Crystal; Space group; Case; Functional; Remark; Result; expt.
tetragonal TaPt; No. 129; -; EAM (force field); doubtful: it relaxed to a cell whose proportions differ from the given one's by over 8%; "elastic constant C44 78.20 GPa; Poisson's ratio (Hill average) 0.391"; -
rhombohedral BaSrLaRuO6; No. 146; -1.5% uniaxial strain parallel to [11-20]; GGA-PBEsol; not the ground state; net moment 0.30 μB per atom; -
orthorhombic AuS2Br; No. 20; -; PET-OMat-S+D3(BJ) (machine-learned potential); -; energy of formation -0.20 eV per atom; -
cinnabar-type mercury(II) selenide; -; -; r2SCAN meta-GGA; -; computed smallest direct gap 1.366 eV; HgSe (F-43m): band gap 0.0 eV (zero-gap material)
Hf4ZrCu; P4/mmm; -; DFT-LDA; -; energy of formation -0.05 eV per atom; -
SnPbGe4; Cm; -; HSE06 hybrid DFT; -; volume 27.5 Å³ per atom; -
Nb2AlC MAX phase; -; -; r2SCAN meta-GGA; -; lowest optical phonon at the zone centre (negative if imaginary) 85.70 cm⁻¹; -
tetragonal AgGaGeSe4; No. 82; +1.2% uniaxial strain parallel to [100]; GGA-PBEsol; doubtful; "mean electronic relative permittivity 9.638; long-wavelength refractive index (mean over directions) 3.104"; -
orthorhombic BaSi2; Pnma; +1% uniaxial strain along [001]; r2SCAN+D4; -; computed smallest direct gap 1.170 eV; BaSi2 (Pnma): smallest direct gap 1.39 eV (film, 500 nm, 295 K, direct absorption edge from photocurrent spectrum)
tetragonal Cu2GaBTe4; No. 82; +1% uniaxial strain parallel to [100]; r2SCAN meta-GGA; -; "lattice constant c 11.40 Å; density 6.081 g/cm³; mean distance to the nearest neighbour 2.417 Å; shortest distance from Ga to its first shell of neighbours 2.632 Å; longest distance from Ga to its first shell of neighbours 2.634 Å; mean transverse strain -0.326 %"; -
tetragonal RbNaLi2Se2; No. 99; -; r2SCAN meta-GGA; -; volume 24.7 Å³ per atom; -
HfTaAg; P4/nmm; -; HSE06 hybrid DFT; -; density of states within about 0.2 eV of the Fermi level 0.642 states/eV per atom; -
monoclinic strontium metavanadate (SrV2O6); No. 12; -; PET-MAD-S 1.6 (machine-learned potential); -; volume 13.1 Å³ per atom; SrV2O6 (Pnma): volume 12.49 Å³/atom (diffraction)
tetragonal MgMnCo4Au2N2; No. 139; -; PET-OMat-S (machine-learned potential); -; bulk modulus 166 GPa; -
tetragonal ordered HgSe0.4Te0.6; No. 119; -; Stillinger-Weber (force field); without LO-TO splitting; top optical phonon 204 cm⁻¹; -
tetragonal copper tantalum nitride (CuTaN2); No. 123; -; rMS-RPBEl; -; computed band gap 0.00 eV; CuTaN2 (R-3m): optical gap 1.5 eV (powder, diffuse reflectance)